Calculated properties

According to r2SCAN+rVV10, antifluorite potassium telluride(110) surface (top layer half a layer of K2Te, then K2Te, from the bulk band edges) has an E_vac − E_CBM of 1.80 eV. At the r2SCAN+rVV10 level, C9H10AgNO2(012) surface (P21) (top layer H (out of CNH3), then CH2 (out of Ag2C3H2), half a layer of C, 2 C, CH3 (out of CH4), CH, 2 H (out of CH2), O, 2 H, CNH2 (out of CNH3) and CH and, on the other side, top layer H (out of CNH3), then H, C (out of CH2), C, 2 H, H (out of CH4), C, OH, ONH, half a layer of C, Ag2C2 (out of Ag2C3H2), C2O, CH, CNH2 (out of CNH3) and 2 H) shows a γ_avg of 0.17 J/m² and a directionally averaged mean tensile surface stress f of 0.0 N/m. At the HSE06 hybrid DFT level, SrCaAuBi(111) surface (F-43m) (top layer half a layer of Au, then Ca, from the bulk band edges) shows an ionization energy of 3.20 eV. According to HSE06 hybrid DFT, the (100) surface of K2NiF4-type Rb2MgF4 (I4/mmm) (ending in Rb2MgF4 over Rb2MgF4, from the bulk band edges) has an ionization energy of 8.12 eV. According to HSE06 hybrid DFT, arsenic on a lattice site in Ge (germanium) (remark: further charges may be stable) has a (0/+) level relative to the valence band maximum of 0.77 eV and a (0/+) level's depth below the conduction band minimum of 0.00 eV. When Ge (Fd-3m) is measured, the defect level below the conduction band is 0.013 eV (for As, donor, substitutional) and the defect level below the conduction band is 0.013 eV (for As, shallow donor). According to r2SCAN meta-GGA, a random alloy of Sr0.75Ba0.25WO4 (I41/a) has an enthalpy of mixing of 5.5 meV/atom, a ΔH_mix/[x(1 − x)] of 0.176 eV per shared site, a mass density of 6.33 g/cm³ and a deviation from Vegard's law, (V − V_Vegard)/V_Vegard of 0.1 %. At the RPA+ on HSE06's orbitals level, Ta_i diffusion in zinc-blende ZnS (charge state +4, unpaired electrons: 1) (remark: In r2SCAN a form with the displaced host atom further from the guest, or the host further rearranged, lies up to 0.2 eV below the lowest compact form; r2SCAN's value in the smaller cell, where this and the later corrections are taken, differs from the larger cell's by 0.21 eV; this method missed its lab check) shows a migration energy barrier for 3D percolation of 1.01 eV. According to r2SCAN meta-GGA, La2MoN4(010) surface (P21/c) (top layer N, then La and LaN2) has a N surface-atom displacement along the outward normal, referenced to the slab center of -0.26 angstrom. According to r2SCAN meta-GGA, the (11-20) surface of TmMo6Se8 (R-3) (ending in Se over Se and Mo) has a Se surface-atom displacement along the outward normal, referenced to the slab center of 0.05 angstrom. At the r2SCAN+rVV10 level, KPaI6 (C2/m) shows a ΔE_hull of 0.0 meV/atom, an E_coh per atom of 3.26 eV atom⁻¹, a mass density of 4.60 g/cm³ and a formation energy with SOC of -1.204 eV atom⁻¹. At the r2SCAN meta-GGA level, Pd2RhTe4(100) surface (C2/m) (top layer Pd, then Te) shows a surface energy of 0.16 J/m². At the HSE06 hybrid DFT level, AgMgF3(11-20) surface (R-3c) (top layer 2 F, then F, from the bulk band edges) shows an ionization energy of 8.05 eV. According to HSE06 hybrid DFT, B1 sodium bromide(110) surface (top layer half a layer of NaBr, then NaBr, from the bulk band edges) has an E_vac − E_CBM of 1.58 eV. In experiments on NaBr (Fm-3m), the electron affinity is 0.4 eV (experimental parameter quoted from the review by Poole et al.). According to r2SCAN meta-GGA, Mg3Ta6O11(0001) surface (P-3m1) (top layer half a layer of Mg, then Mg and 3 O) has a Mg surface-atom displacement along the outward normal, referenced to the slab center of -0.02 angstrom. According to HSE06 hybrid DFT, the (100) surface of Na4OI2 (I4/mmm) (ending in Na4OI2 over Na4OI2, from the bulk band edges) has an ionization energy of 5.29 eV. At the r2SCAN+rVV10 level, the (001) surface of Sb2S3 (antimony sulfide) (C2/m) (top layer S, then Sb) shows an isotropic part of the surface stress tensor (positive for tension) of 0.1 N/m. At the r2SCAN meta-GGA level, double perovskite Ba2YSbO6(111) surface (top layer half a layer of Y, then BaO3) shows an energy of occupied surface states above the valence band maximum of 0.24 eV, a lowest empty surface level below the bottom of the conduction band of 2.78 eV and an isotropic part of the surface stress tensor (positive for tension) of 0.1 N/m. At the r2SCAN meta-GGA level, Sc3MgIn2(11-4) surface (C2/m) (top layer Sc3MgIn2, then Sc3MgIn2) shows a vacuum work function of 3.88 eV. At the r2SCAN meta-GGA level, P on N's site next to interstitial F in wurtzite GaN (P63mc) (remark: F_i can rearrange into a lower defect) shows a binding energy Eb (energy cost of separating the pair) for P_N (q = 0) + F_i (q = +1) → (P_N-F_i) (q = +1) of 1.55 eV and a binding energy Eb (energy cost of separating the pair) for P_N (q = 0) + F_i (q = -1) → (P_N-F_i) (q = -1) of 0.00 eV. At the PBE0 level, La on Hf's site next to W on Hf's site in HfZrO4 (Pc) (an ordered alloy) (remark: some electrons of La_Hf–W_Hf(-4) may be the host's own; some electrons of W_Hf(-3) may be the host's own) shows a binding energy Eb (energy cost of separating the pair) for La_Hf (q = -1) + W_Hf (q = -3) → (La_Hf-W_Hf) (q = -4) of 0.00 eV. According to r2SCAN meta-GGA, AgHgPS4(10-1) surface (Pc) (top layer half a layer of S, then S and AgHgP, from the bulk band edges) has an E_vac − E_CBM of 4.82 eV. According to r2SCAN meta-GGA, a neutral nickel vacancy in CaCu5-type ThNi5 (Wyckoff position 2c at (1/3, 2/3, 0), Ni-rich limit) has a defect formation enthalpy ΔHf of 1.02 eV. At the r2SCAN meta-GGA level, a substitutionally disordered alloy of Au1−xAlx (x = 0.254) (Fm-3m) (remark: The cell didn't keep the structure that is given, since its atoms lie 0.47 Å (rms) from their sites, so its values are those of a distorted form) shows a ΔEf of -0.20 eV atom⁻¹. According to r2SCAN+rVV10 with HSE06 band edges, a thorium vacancy in K2ThSeS2 (C2/m) (remark: further charges may be stable) has a (2+/4+) level relative to the valence band maximum of 0.19 eV, a (2+/4+) level's depth below the conduction band minimum of 3.48 eV, a (0/2+) level relative to the valence band maximum of 1.21 eV, a (0/2+) level's depth below the conduction band minimum of 2.46 eV, a (3−/0) level relative to the valence band maximum of 1.81 eV and a (3−/0) level's depth below the conduction band minimum of 1.85 eV.